First-principles data

When In3Ga2P4Sb in Cm is calculated with PBEsol, the mean atomic volume is 24.8 Å^3/atom.
When AgCuHgSnS4 in I-4 (+1.5% biaxial strain in the (100) plane) is calculated with HSE06, the mean atomic volume is 23.4 Å^3/atom.
When Ti3O (P-31c) is measured, the volume is 13.72 Å³/atom (diffraction). We ran mBEEF on Ti$_{3}$O in #167 and found that its mean atomic volume is 13.5 Å^3/atom.
We ran MS1 on MgRh2NiC in P4/mmm and found that its mean atomic volume is 12.3 Å^3/atom.
We ran WC on RuPt in #221 and found that its mean atomic volume is 14.6 Å^3/atom.
We ran PBEsol on LaPdZn2 in R3m and found that its mean atomic volume is 20.5 Å^3/atom.
We ran PBEsol on ZnLa2N2 in I4/mmm and found that its mean atomic volume is 17.5 Å^3/atom.
We ran PET-MAD-S 1.6 (machine-learned potential) on Rb2AuI in Cmcm and found that its mean atomic volume is 43.4 Å^3/atom.
We ran LDA on Ca$_{2}$NI in #194 (+1% biaxial strain in the (10-10) plane) and found that its mean atomic volume is 21.8 Å^3/atom.
When Y5Si in C2/m is calculated with PET-OMat-S (machine-learned potential), the mean atomic volume is 30.2 Å^3/atom.
When NbSn$_{2}$PtS$_{8}$ in #10 is calculated with LDA, the mean atomic volume is 20.0 Å^3/atom.
We ran PBEsol on RbInSe in Cmcm and found that its mean atomic volume is 32.9 Å^3/atom.
When CoPd$_{3}$ in #123 (+1% biaxial strain in the (001) plane) is calculated with HSE06, the mean atomic volume is 14.6 Å^3/atom.
When Rb$_{2}$FCl in #166 is calculated with r²SCAN, the mean atomic volume is 28.5 Å^3/atom.
We ran r²SCAN-L on Ni$_{3}$Ge in #194 and found that its mean atomic volume is 11.3 Å^3/atom.
We ran SOGGA11 on WMoGeSi3 in Cm and found that its mean atomic volume is 14.3 Å^3/atom.